Computed values

PBE+D3 run on fluorite-type strontium dichloride in No. 225 finished: single-crystal elastic constant C33 = 71.4 GPa, single-crystal elastic constant C44 = 9.4 GPa, single-crystal elastic constant C66 = 9.4 GPa; vs measured: C44 = 9.72 GPa
MS2 run on hedenbergite (CaFeSi2O6) finished: E_form = -2.60 eV/atom; vs measured: formation enthalpy = -2843.4 kJ/mol, or -2.947 eV/atom (hedenbergite, 298.15 K)
HSE06 run on vacancy-ordered double perovskite rubidium hexabromotellurate(IV) in No. 225 finished: computed lowest direct bandgap = 2.93 eV
r2SCAN-L run on alpha-Ta5Si3 in I4/mcm finished: mean atomic volume = 15.9 A^3/atom; vs measured: volume = 15.44 Å³/atom (diffraction)
r2SCAN run on wolfram (W) finished: longitudinal acoustic velocity (vL) = 5.30 km s⁻¹, shear wave velocity = 2.91 km s⁻¹, Debye temperature = 384 K; vs measured: longitudinal speed of sound = 5.22 km/s (ultrasonic), transverse speed of sound = 2.89 km/s (ultrasonic), Debye temperature = 310 K (3-layer polytype, calorimetric, Debye curve fitted where Cm = half of 3R)
PBE+U run on scheelite-type lead molybdenum oxide finished: incompressibility = 65 GPa; vs measured: bulk modulus = 67 GPa (scheelite, high-pressure powder x-ray diffraction)
BLYP run on Th3P4-type La3S4 finished: net magnetization = 0.00 μ_B/atom
r2SCAN0 run on rutile FeF2 in P42/mnm finished: single-crystal elastic constant C33 = 189 GPa, single-crystal elastic constant C44 = 37.4 GPa, single-crystal elastic constant C66 = 87.2 GPa; vs measured: C33 = 184 GPa (1.5 K)
revPBE run on cubic perovskite caesium calcium chloride finished: lattice parameter a = 5.573 Å; vs measured: a = 5.396 Å (perovskite)
vdW-DF2 run on strontianite (strontium carbonate) finished: single-crystal elastic constant C33 = 95.0 GPa, single-crystal elastic constant C44 = 33.2 GPa, single-crystal elastic constant C66 = 25.3 GPa
BLYP run on blue vitriol (CuSO4·5H2O) finished: net magnetization = 0.05 μ_B/atom
revPBE run on phenakite (beryllium orthosilicate) finished: ion-clamped dielectric constant = 2.86
PBE run on Zn2PN3 in No. 36 finished: computed energy band gap = 2.49 eV; vs measured: band gap = 4.2 eV (powder, N K-edge X-ray emission and absorption spectroscopy)
LAK run on barium zinc oxysulfide (BaZnOS) in No. 63 finished: computed lowest direct bandgap = 3.18 eV
HSEsol run on VCo3 in P63/mmc finished: E_form = 0.03 eV/atom
SCAN run on B11 TiAu in P4/nmm finished: mean atomic volume = 16.5 A^3/atom; vs measured: TiAu (Pm-3m): volume = 17.23 Å³/atom (diffraction)